DFT results

## ScTiAs2 (P4/mmm), no spin
r2SCAN results
atomic volume: 18.8 Å³ per atom

## HoCoGe (Pnma)
r2SCAN results
atomic volume: 17.3 Å³ per atom

## HfZr2Ge2 (P4/mbm)
r2SCAN results
atomic volume: 19.3 Å³ per atom

## HfZr4C4 (I4/m)
r2SCAN results
atomic volume: 14.5 Å³ per atom

## BiNi2InO6 (R3)
r2SCAN+rVV10 results
atomic volume: 11.3 Å³ per atom

## Ba8ZnNi7F32 (P1)
r2SCAN+U results
atomic volume: 14.6 Å³ per atom

## FePb2 (I4/mcm)
r2SCAN results
atomic volume: 23.0 Å³ per atom

## Sb3AsTe3 (R-3m)
r2SCAN+D4 results
atomic volume: 30.8 Å³ per atom

## ZrSe3 (zirconium triselenide) (P21/m)
r2SCAN+rVV10 results
atomic volume: 24.1 Å³ per atom
experiment: volume = 23.74 Å³/atom (diffraction)

## Y2CoRu3 (R-3m)
r2SCAN results
atomic volume: 17.1 Å³ per atom

## Fe15NiP64 (C2)
r2SCAN results
atomic volume: 14.2 Å³ per atom

## LiMo3O8 (C2/m)
r2SCAN results
atomic volume: 13.6 Å³ per atom

## Fe3NiSi (C2/m)
r2SCAN results
atomic volume: 11.3 Å³ per atom

## Cs2K2Au (P4/mmm)
r2SCAN+rVV10 results
atomic volume: 68.1 Å³ per atom

## LaNiRuGe2 (P4/nmm)
r2SCAN results
atomic volume: 18.1 Å³ per atom

## Sc12C5N (C2/m)
r2SCAN results
atomic volume: 17.5 Å³ per atom